crystal  symmetry  case  method  remark  result  expt.
orthorhombic Al₃PtRu₂  Cmmm, orthorhombic  pressurized to 1.5 GPa  r2SCAN  -  cell volume per atom 13 Å3/atom  -
tetragonal AgNi₃Ru₂  P4/mmm, tetragonal  -  HSE12s  -  electronic DOS in a window of about ±0.2 eV centered on the Fermi energy 0.705 states/eV per atom; G_VRH 87.32 GPa; isotropic Young's modulus in the Voigt–Reuss–Hill (VRH) scheme 229.5 GPa; elastic constant C11 330.8 GPa; elastic constant C12 159.7 GPa; elastic constant C13 156.7 GPa  -
Ga2Al3P2Sb3  R3m  -  SOGGA  -  m_e* 0.19 mₑ  -
orthorhombic CoIrMoW  Pmmm, orthorhombic  biaxial ε_∥ = -1.2%, (001) plane  HISS  without LO-TO splitting  highest-frequency Γ mode without LO–TO splitting 262 cm^-1  -
monoclinic AsCo₂SbSe₂  P2₁, monoclinic  -  r2SCAN+rVV10  -  cell volume per atom 17 Å3/atom  -
NiCu2  P-62m  -  PBEsol+DMFT  -  calculated VBM–CBM gap 0.0 eV  -
orthorhombic AuPdRhZr  Pmmm, orthorhombic  uniaxially strained by -1.6% along [010]  r2SCAN+SOC  -  electronic DOS in a window of about ±0.2 eV centered on the Fermi energy 0.171 states/eV per atom; mean Fermi velocity ⟨v_F⟩ 3.829 10⁵ m/s; strain energy E_s 2.303 meV atom⁻¹; uniaxial stress σ (positive in tension) -2.821 GPa  -
tetragonal Hf₃Si₂  P4/mbm, tetragonal  biaxial ε_∥ = -1%, (001) plane  r2SCAN  -  cell volume per atom 18 Å3/atom  -
tetragonal ordered Mg₀.₅Cd₀.₅S  I4̄2d, tetragonal  -  r2SCAN  -  calculated minimum direct band gap 2.710 eV  -
Rb2CsKAg4S4  C2/m  +2% biaxial strain in the (100) plane  evGW0@r2SCAN  -  calculated minimum direct band gap 1.305 eV  -
orthorhombic Ba₂MgSi  Amm2, orthorhombic  -  PBEsol  -  lowest optical-branch frequency at the BZ center (negative for an imaginary mode) 56.54 cm^-1  -
monoclinic lead dioxide  C2/m, monoclinic  -  PET-MAD-S 1.6 (machine-learned potential)  -  cell volume per atom 15 Å3/atom  PbO2 (P42/mnm): volume = 13.88 Å³/atom (diffraction)
orthorhombic Ba₂Zn₃  Immm, orthorhombic  -  r2SCAN  -  electronic DOS in a window of about ±0.2 eV centered on the Fermi energy 0.613 states/eV per atom; directionally averaged bare plasma frequency 3.284 eV; ⟨ρλ⟩ (orientational average) 23.10 10⁻¹⁶ Ω m²  -
cubic CrMn₂Ni  Fm3̄m, cubic  -  LDA  doubtful  lowest optical-branch frequency at the BZ center (negative for an imaginary mode) 232.0 cm^-1  -
Co2Si  Fm-3m  -1% biaxial strain in the (001) plane  HSE06  doubtful  cell volume per atom 13 Å3/atom  unstrained Co2Si (Pnma): volume = 10.89 Å³/atom (diffraction)
tetragonal LiNSeSr₂  P4/mmm, tetragonal  -  PBEsol  -  bulk modulus K 55 GPa  -